DFT results

| crystal | space group | case | method | remark | result | measured |
|---|---|---|---|---|---|---|
| gallium sulfide (Ga2S3) | P321 | - | vdW-DF3-opt2 | - | mean atomic volume 21.1 Å3/atom | Ga2S3 (Cc): volume 21.34 Å³/atom (294 K, diffraction) |
| CsB4O6 | Pbam | - | r2SCAN | - | ΔEf -2.41 eV per atom | - |
| Ag12RuO16P3 | F23 | - | r2SCAN | the magnetic order is undecided | total magnetic moment per atom 0.04 μ_B/atom | - |
| lanthanum gallium carbide (LaGaC6) | P6/mmm | - | r²SCAN+D4 | - | calculated density 4.66 g cm⁻³; energy relative to the most stable decomposition products -10 meV per atom; electronic density of states at the Fermi level N(EF) 0.11 per eV per atom | - |
| monoclinic VLiO3 | C2/c | - | r²SCAN+U | - | total magnetic moment per atom 0.00 μ_B/atom | - |
| marcasite CoN2 | - | (001) surface | r2SCAN | - | specific surface energy 1.49 J/m2 | - |
| Tl2CS3 | C2/c | (110) surface | r²SCAN+rVV10 | - | specific surface energy 0.25 J/m2 | - |
| N6H24Tl3Mg8RuF27 | R-3 | (10-11) surface | r2SCAN | - | specific surface energy 0.76 J/m2 | - |
| LiP3H2 | P6122 | - | HSEsol | - | ΔEf -0.21 eV per atom | - |
| thallium iron molybdenum oxide (TlFe7Mo12O48) | P1 | - | r²SCAN+U | the magnetic order is undecided | total magnetic moment per atom 0.07 μ_B/atom | - |
| ReN2H | P3m1 | - | r²SCAN+rVV10 | - | calculated density 10.09 g cm⁻³; E_coh 5.25 eV per atom; electronic density of states at the Fermi level N(EF) 0.018 per eV per atom | - |
| potassium barium oxide (K2BaO2) | P-3m1 | - | r²SCAN+rVV10 | - | ΔEf -1.82 eV per atom | - |
| La4FeCo3Si4 | P-42m | - | r2SCAN | - | G-modulus 35 GPa; modulus of elasticity 85 GPa | - |
| MgCs2GeTe2Se2 | P-421m | - | HSE06+D3 | - | computed band gap Eg 2.08 eV | - |
| intermetallic Ti6MnCu4Cd2 | I4/mmm | - | r2SCAN | - | bulk modulus B 129 GPa | - |
| Na3Pd4Ge4 | I-43m | - | r2SCAN | - | ΔEf -0.41 eV per atom | - |
| SnGeSbTe | R-3m | - | r²SCAN+rVV10 | - | ΔEf -0.04 eV per atom | - |
| lead niobium fluoride (PbNbF7) | Pa-3 | - | HSE06 | - | computed band gap Eg 6.19 eV | - |
| bismuth tin oxide (Bi2Sn2O7) | P212121 | - | r2SCAN | - | calculated density 8.26 g cm⁻³; energy relative to the most stable decomposition products -29 meV per atom; E_coh 4.45 eV per atom | - |
| Zr3In2C2 | R-3m | - | r2SCAN | - | mean atomic volume 17.9 Å3/atom | - |
| orthorhombic perovskite PaNaO3 | - | (100) surface | r2SCAN | - | specific surface energy 1.11 J/m2 | - |
| trirutile WNbLiO6 | - | - | r2SCAN | - | bulk modulus B 117 GPa | - |
| TiFeSb | P42/mmc | - | r2SCAN | - | G-modulus 60 GPa; modulus of elasticity 148 GPa | - |
| lead oxide (PbO) | P4/nmm | - | DD-r²SCANH with spin-orbit coupling | - | Eg^dir − Eg (DD-r2SCANH) 0.69 eV | - |